How well do first-principles methods describe H-type La2Si2O7 (P-1)?

Volume
- calculated, DFT (PBEsol): 12.99 Å³/atom
- calculated, SCAN: 13.14 Å³/atom
- calculated, DFT (r2SCAN): 13.23 Å³/atom
- calculated, hybrid DFT (HSE06): 13.32 Å³/atom
- calculated, r2SCAN0: 13.06 Å³/atom
- calculated, PET-MAD-S 1.6 (machine-learned potential): 13.15 Å³/atom
- calculated, MACE-MPA-0 (machine-learned potential): 13.63 Å³/atom
- measured: 13.17 Å³/atom (diffraction)